Simulation summary

1. Y2Sc3In3N8 in C2/m, Ge substituting for N (site 3 of 5), 1 in 16: HSE06 energy of substitution 5.86 eV
2. YSc2Pd4In in R-3m: PBEsol lowest optical phonon frequency at Γ (imaginary shown as negative) 60.49 cm^-1
3. Cd4ZnS4Te (100) surface in I-4m2, slab thickness = 8.3 Å: HSE06 VBM depth below vacuum 5.60 eV
4. MgCuInTe3 in Cm: PET-OMat-S (machine-learned potential) bulk modulus K 39 GPa
5. In2GaSbP2 in C2/m: r2SCAN calculated energy band gap 0.00 eV
6. Sr2Ga3 in Fdd2, Sn atom occupying a Ga lattice site (10-fold site), 1/18 substitution: r2SCAN+SOC electronic DOS in a window of about ±0.4 eV centered on the Fermi energy 0.456 states/eV per atom
7. LaScB2O6 in R-3, Hf atom occupying a Sc lattice site, 1/4 substitution: HSE06 (remark: doubtful: the moment doesn't fit the electron count, so bands are partly filled on this k-mesh) calculated largest eigenvalue gap in the neighborhood of the Fermi level 6.276 eV, calculated energy gap between occupied and unoccupied states 0.000 eV, net μ_spin per cell 0.501 μ_B, largest atomic spin magnetic moment 0.146 μ_B
8. SnGeBi4Te8 in P2/m, freestanding sheet, 2 monolayers: rVV10 (remark: doubtful) hole effective mass (harmonic mean over directions) 0.425 mₑ
9. Zr3AlN in Cmcm, Hf substituting for Zr (14-fold site), 1 in 18: r2SCAN+SOC (remark: doubtful: it includes the strain energy of another functional's geometry) energy of substitution 0.09 eV
10. Mo12PtSi3 in Pmmm: r2SCAN+SOC electronic DOS in a window of about ±0.4 eV centered on the Fermi energy 0.494 states/eV per atom
11. AgCu2 (101) surface in I4/mmm, slab thickness = 10.6 Å: HSE06 electronic DOS in a window of about ±0.2 eV centered on the Fermi energy 0.247 states/eV per atom
12. Cu4Mg2SiGeS8 in Amm2: HSE06 formation energy per atom -0.78 eV atom⁻¹
13. Ni2Ge in P63/mmc, Sb atom occupying a Ge lattice site, 1/12 substitution: r2SCAN energy of substitution 0.81 eV
14. LuSi2NbO8 in I-4: HSE06 calculated largest eigenvalue gap in the neighborhood of the Fermi level 4.263 eV, calculated energy gap between occupied and unoccupied states 4.263 eV
15. Fe3Pt in P63/mmc: PBEsol volume per atom 12.4 Å³ per atom [experiment: Fe3Pt (Pm-3m): volume 14.49 Å³/atom (diffraction)]
16. Cs2UBr6 (111) surface in Fm-3m, slab thickness = 19.1 Å: PBEsol largest atomic spin magnetic moment 1.926 μ_B
17. U2Ru2Sn (100) surface in P4/mbm, slab thickness = 7.5 Å: PBEsol+SOC (remark: doubtful: it includes the strain energy of another functional's geometry) γ_surf 1.86 J m-2
18. Co6Ga5Ge in Cmmm: r2SCAN (remark: doubtful) formation energy per atom -0.16 eV atom⁻¹
19. BaNi4Au8 in I4/mmm: BEEF-vdW electronic DOS in a window of about ±0.4 eV centered on the Fermi energy 0.783 states/eV per atom
20. In3BN4 in P63mc: HSE06 a-axis length 6.552 Å, c lattice constant 5.334 Å
21. Hf2ZrC2N in P3m1, Nb atom occupying a Hf lattice site (next to 3 C and 3 N), 1/8 substitution: BEEF-vdW electronic DOS in a window of about ±0.4 eV centered on the Fermi energy 0.215 states/eV per atom
22. Hf2Nb4CN5 in P3m1, neutral Hf vacancy (next to 6 N), 48-atom simulation cell: PBEsol electronic DOS in a window of about ±0.4 eV centered on the Fermi energy 0.263 states/eV per atom
23. Sc3Mo4 (100) surface in I4/mmm, slab thickness = 6.3 Å: AM05 (remark: doubtful: it includes the strain energy of another functional's geometry) γ_surf 2.41 J m-2
24. PtNi2CuAl2 in P4mm: MACE-MPA-0 (machine-learned potential) lowest optical phonon frequency at Γ (imaginary shown as negative) 103.0 cm^-1
25. CaZn2 in P63/mmc, Ga atom occupying a Zn lattice site (6-fold site), 1/24 substitution: PBEsol electronic DOS in a window of about ±0.4 eV centered on the Fermi energy 0.441 states/eV per atom
26. perovskite CaFeO3 in Pnma, neutral O vacancy (4-fold site), 40-atom supercell, referenced to the pure elements: HSE06 (remark: doubtful: it includes the strain energy of another functional's geometry) energy of formation 0.03 eV
27. perovskite SrIrO3 (100) surface in Pnma, slab thickness = 5.6 Å: r2SCAN+SOC E_vac − E_F 4.37 eV [experiment: SrIrO3 (orthorhombic perovskite, Pnma): work function 5.3 eV (film, XPS secondary electron cut-off)]
28. Pt7ZnSi2 (100) surface in I4/mmm, slab thickness = 5.9 Å: PBEsol γ_surf 1.97 J m-2
29. La6IrTe2 in P31m: r2SCAN+D3(BJ) electronic DOS in a window of about ±0.4 eV centered on the Fermi energy 0.953 states/eV per atom
30. NbRhCo2 in P4/mmm, Cu atom occupying a Rh lattice site, 1/8 substitution: HSE06 (remark: doubtful: it includes the strain energy of another functional's geometry) energy of substitution 1.32 eV
31. YTi2Al4 in I4/mmm, neutral Ti vacancy, 28-atom simulation cell: LDA electronic DOS in a window of about ±0.4 eV centered on the Fermi energy 0.938 states/eV per atom
32. CaTi2In2Ga2 in Imm2: SCAN+rVV10 formation energy per atom -0.44 eV atom⁻¹